Within PBEsol, Pb3 S4 Se2 Sn3 (P3m1) is found to have a lattice constant a of 4.160 Å, a lattice constant c of 20.41 Å, a density of 6.862 g/cm³ and a mean distance to the nearest neighbour of 2.919 Å.

Au1 Ga1 Ti1 Zn1 (Pmmm) was studied in r²SCAN, where its lattice constant a equals 3.893 Å, its lattice constant b equals 3.910 Å, its lattice constant c equals 4.106 Å, its density equals 10.09 g/cm³ and its mean distance to the nearest neighbour equals 2.759 Å.

Within r2SCAN+rVV10, ordered MoS₀.₂₅Te₁.₇₅ (P3m1) (under uniaxial strain of -3% in the [0001] direction) is found to have a lattice constant a of 3.503 Å, a lattice constant c of 27.07 Å, a density of 7.558 g/cm³, a mean distance to the nearest neighbour of 2.670 Å, a shortest distance from S to its first shell of neighbours of 2.467 Å and a longest distance from S to its first shell of neighbours of 2.467 Å.

Within r²SCAN, Ni1 Pd2 Ti1 (P4/mmm) is found to have a lattice constant a of 3.822 Å, a lattice constant c of 3.747 Å, a density of 9.691 g/cm³, a mean distance to the nearest neighbour of 2.676 Å, a shortest distance from Ni to its first shell of neighbours of 2.676 Å and a longest distance from Ni to its first shell of neighbours of 2.702 Å.

Al1 Ga2 P3 (I4̄m2) ((001) biaxial strain, ε = +3%) was studied in r²SCAN, where its lattice constant a equals 3.977 Å, its lattice constant c equals 15.90 Å, its density equals 3.425 g/cm³, its mean distance to the nearest neighbour equals 2.388 Å, its shortest distance from Al to its first shell of neighbours equals 2.386 Å and its longest distance from Al to its first shell of neighbours equals 2.386 Å.

Within r²SCAN, MgMo2Rh3 (P4/mmm) is found to have a lattice constant a of 2.805 Å, a lattice constant c of 11.15 Å, a density of 9.936 g/cm³ and a mean distance to the nearest neighbour of 2.692 Å.

Ta1 W1 (Cmmm) was studied in r²SCAN, where its lattice constant a equals 3.233 Å, its lattice constant b equals 4.611 Å, its lattice constant c equals 4.522 Å, its density equals 17.97 g/cm³ and its mean distance to the nearest neighbour equals 2.779 Å.

SbSO (I4/mmm) was studied in r²SCAN, where its lattice constant a equals 3.824 Å, its lattice constant c equals 14.34 Å, its density equals 5.380 g/cm³ and its mean distance to the nearest neighbour equals 2.201 Å.

Al4 Co3 Cu1 (P4/mmm) was studied in r²SCAN, where its lattice constant a equals 2.824 Å, its lattice constant c equals 11.69 Å, its density equals 6.206 g/cm³ and its mean distance to the nearest neighbour equals 2.459 Å.

ordered ScP₀.₂₅Sb₀.₇₅ (Cmmm) was studied in r²SCAN, where its lattice constant a equals 8.174 Å, its lattice constant b equals 11.51 Å, its lattice constant c equals 4.044 Å, its density equals 5.029 g/cm³ and its mean distance to the nearest neighbour equals 2.815 Å.

Within r²SCAN, V6Pd2CuAu (Amm2) (-3% uniaxial strain along [001]) is found to have a lattice constant a of 4.321 Å, a lattice constant b of 4.326 Å, a lattice constant c of 14.71 Å, a density of 9.407 g/cm³, a mean distance to the nearest neighbour of 2.574 Å and a shortest distance from Cu to its first shell of neighbours of 2.633 Å.

Within r²SCAN, Heusler ScCo₂Sn (P = 20 GPa) is found to have a lattice constant a of 5.957 Å, a density of 8.845 g/cm³, a mean distance to the nearest neighbour of 2.580 Å, a shortest distance from Sc to its first shell of neighbours of 2.580 Å, a longest distance from Sc to its first shell of neighbours of 2.580 Å and a change in volume of -10.36 %. In the lab, ScCo2Sn (Fm-3m) at ambient pressure shows a = 6.19 Å (298 K).

Ga2 Mg1 Se2 Te2 (C2) ((100) biaxial strain, ε = -1%) was studied in r²SCAN, where its lattice constant a equals 8.378 Å, its lattice constant b equals 11.11 Å, its lattice constant c equals 5.883 Å, its density equals 4.750 g/cm³, its mean distance to the nearest neighbour equals 2.508 Å and its shortest distance from Mg to its first shell of neighbours equals 2.602 Å.

Within r²SCAN, Al1 Ga5 N2 P4 (P3m1) ((112̄0) biaxial strain, ε = +1.6%) is found to have a lattice constant a of 3.683 Å, a lattice constant c of 18.20 Å, a density of 4.153 g/cm³, a mean distance to the nearest neighbour of 2.172 Å, a shortest distance from P to its first shell of neighbours of 2.298 Å and a longest distance from P to its first shell of neighbours of 2.389 Å.

Al2NP (Pmn21) (at 3 GPa) was studied in r²SCAN, where its lattice constant a equals 3.396 Å, its lattice constant b equals 6.141 Å, its lattice constant c equals 5.478 Å, its density equals 2.877 g/cm³, its mean distance to the nearest neighbour equals 2.003 Å and its shortest distance from Al to its first shell of neighbours equals 1.900 Å.

Within r2SCAN+D3(BJ), AuF2 (Cmce) is found to have a lattice constant a of 5.952 Å, a lattice constant b of 5.887 Å, a lattice constant c of 5.207 Å, a density of 8.554 g/cm³, a mean distance to the nearest neighbour of 2.087 Å and a mean distance from Au to its 4 nearest neighbours of 2.087 Å.

Within r2SCAN+D3(BJ), ordered Zr₀.₅Ti₀.₅Te₂ (C2/m) is found to have a lattice constant a of 14.87 Å, a lattice constant b of 3.879 Å, a lattice constant c of 6.744 Å, a density of 6.205 g/cm³, a mean distance to the nearest neighbour of 2.807 Å and a β of the conventional cell of 116.7 °.

Within r²SCAN, thortveitite-type scandium disilicate is found to have a lattice constant a of 6.524 Å, a lattice constant b of 8.520 Å, a lattice constant c of 4.694 Å, a density of 3.368 g/cm³, a mean distance to the nearest neighbour of 1.710 Å and a β of the conventional cell of 102.7 °. Experimentally, it has a = 6.503, b = 8.498, c = 4.682 Å (structure refinement, on the paper's own axes) and a density of 3.3 g/cm³ (thortveitite).

3R delafossite YCuO₂ ((112̄0) biaxial strain, ε = +1%) was studied in r²SCAN, where its lattice constant a equals 3.552 Å, its lattice constant c equals 17.17 Å, its density equals 4.943 g/cm³, its mean distance to the nearest neighbour equals 1.937 Å, its shortest distance from Y to its first shell of neighbours equals 2.287 Å and its longest distance from Y to its first shell of neighbours equals 2.302 Å. As measured, unstrained YCuO2 (delafossite, R-3m) has a = 3.533, c = 17.136 Å.

Within HSE06, Cs1 H4 K1 Rb2 (P4/mmm) ((001) biaxial strain, ε = -3%) is found to have a lattice constant a of 5.890 Å, a lattice constant c of 6.134 Å, a density of 2.708 g/cm³, a mean distance to the nearest neighbour of 2.945 Å, a shortest distance from H to its first shell of neighbours of 2.945 Å and a longest distance from H to its first shell of neighbours of 3.067 Å.

Within r2SCAN+rVV10, Ni2Te (Cmcm) (+0.5% biaxial strain in the (010) plane) is found to have a lattice constant a of 3.618 Å, a lattice constant b of 15.72 Å, a lattice constant c of 3.658 Å, a density of 7.822 g/cm³, a mean distance to the nearest neighbour of 2.458 Å and a shortest distance from Te to its first shell of neighbours of 2.457 Å.

Within r²SCAN, Cs1 La1 S1 Te1 (R3m) is found to have a lattice constant a of 4.529 Å, a lattice constant c of 25.64 Å, a density of 4.720 g/cm³ and a mean distance to the nearest neighbour of 3.199 Å.

Within r²SCAN, Ni₂Ge (dinickel germanide) (P6₃/mmc) ((0001) biaxial strain, ε = +1%) is found to have a lattice constant a of 4.020 Å, a lattice constant c of 4.998 Å, a density of 9.023 g/cm³, a mean distance to the nearest neighbour of 2.380 Å, a shortest distance from Ge to its first shell of neighbours of 2.321 Å and a longest distance from Ge to its first shell of neighbours of 2.636 Å. When unstrained Ni2Ge (NiAs type, P63/mmc) is measured, a = 3.95, c = 5.04 Å.

Within r²SCAN, Ag1 F5 Rb1 (C2/m) (remark: doubtful: two programs disagree under PBEsol) is found to have a lattice constant a of 9.278 Å, a lattice constant c of 6.257 Å and a mean distance from the Rb site to its 14 nearest neighbours of 3.115 Å.

Within PBEsol, Ba2 Bi1 Ir1 O6 (P1̄) is found to have a lattice constant a of 5.919 Å, a lattice constant b of 5.926 Å, a lattice constant c of 5.970 Å, a density of 8.528 g/cm³ and a mean distance to the nearest neighbour of 2.147 Å.

Within r²SCAN, Au1 C2 Sn1 Zr4 (P6̄m2) is found to have a lattice constant a of 3.357 Å, a lattice constant c of 14.38 Å, a density of 8.333 g/cm³ and a mean distance to the nearest neighbour of 2.492 Å.

Ba2PbSnO6 (C2/m) was studied in r²SCAN, where its lattice constant a equals 10.30 Å, its lattice constant b equals 5.946 Å, its lattice constant c equals 5.983 Å, its density equals 7.748 g/cm³, its mean distance to the nearest neighbour equals 2.210 Å and its β of the conventional cell equals 125.4 °.

Ag1 Co2 Ni3 (P4/mmm) ((001) biaxial strain, ε = +0.75%) was studied in r²SCAN, where its lattice constant a equals 2.591 Å, its lattice constant c equals 10.57 Å, its density equals 9.406 g/cm³, its mean distance to the nearest neighbour equals 2.454 Å, its shortest distance from Ni to its first shell of neighbours equals 2.413 Å and its longest distance from Ni to its first shell of neighbours equals 2.743 Å.

Within r²SCAN, Al4 As2 P1 Sb1 (R3m) (P = 1.5 GPa) is found to have a lattice constant a of 4.036 Å, a lattice constant c of 39.69 Å, a density of 3.652 g/cm³, a mean distance to the nearest neighbour of 2.435 Å, a shortest distance from As to its first shell of neighbours of 2.438 Å and a longest distance from As to its first shell of neighbours of 2.462 Å.

IrBr₃ (iridium(III) bromide) (C2/m) was studied in r2SCAN+rVV10, where its lattice constant a equals 6.350 Å, its lattice constant b equals 11.00 Å, its lattice constant c equals 6.318 Å, its density equals 6.851 g/cm³, its mean distance to the nearest neighbour equals 2.490 Å and its β of the conventional cell equals 108.4 °. Experiment gives it a = 6.3, b = 10.98, c = 6.34 Å (X-ray diffraction, on the paper's own axes) and a density of 6.82 g/cm³ (monoclinic, 298 K).

Within r²SCAN, O7 Si2 Sr1 Zr1 (C2) ((001) biaxial strain, ε = -1%) is found to have a lattice constant a of 6.964 Å, a lattice constant b of 8.671 Å, a lattice constant c of 4.729 Å, a density of 4.096 g/cm³, a mean distance to the nearest neighbour of 1.731 Å and a shortest distance from Zr to its first shell of neighbours of 2.048 Å.

Within r²SCAN, Ge1 Mg4 O8 Si1 (F4̄3m) is found to have a lattice constant a of 8.158 Å, a density of 3.988 g/cm³ and a mean distance to the nearest neighbour of 1.812 Å.